- TiAl (space group R-3m): PBE mean density of states in a window of roughly ±0.2 eV centred on EF 1.126 states/eV per atom, mean Fermi speed 2.854 10⁵ m/s
- HfVNb2Si4 (space group Pmmm), at 20 GPa: revPBE mean density of states in a window of roughly ±0.2 eV centred on EF 0.514 states/eV per atom
- BSb (space group Pm-3m): PBEsol mean density of states in a window of roughly ±0.2 eV centred on EF 0.484 states/eV per atom, mean Fermi speed 13.63 10⁵ m/s
- W4FeNiB4 (space group C2/m), -3% biaxial strain in the (100) plane: PBE mean density of states in a window of roughly ±0.2 eV centred on EF 0.374 states/eV per atom
- Cu5Ni (space group P-6m2): PBEsol mean density of states in a window of roughly ±0.2 eV centred on EF 0.471 states/eV per atom, maximum local spin moment 0.094 μ_B
- rhombohedral C1 Si1 Sn2 (space group R3m), at 4 GPa: rVV10 mean density of states in a window of roughly ±0.2 eV centred on EF 0.407 states/eV per atom, mean Fermi speed 6.981 10⁵ m/s
- Co (space group Fm-3m): PBEsol mean density of states in a window of roughly ±0.2 eV centred on EF 1.142 states/eV per atom, mean Fermi speed 3.741 10⁵ m/s, near-EF spin polarization -73.83 %, GH 113.7 GPa, modulus of elasticity (Hill average) 294.1 GPa, elastic stiffness c44 162.4 GPa [measured: Young's modulus = 199.7 GPa (β (fcc), 298 K), C44 = 92 GPa (298 K); Co (P63/mmc): shear modulus = 78 GPa]
- hexagonal Ir1 Ru1 (space group P-6m2): rev-vdW-DF2 mean density of states in a window of roughly ±0.2 eV centred on EF 0.906 states/eV per atom, mean Fermi speed 5.441 10⁵ m/s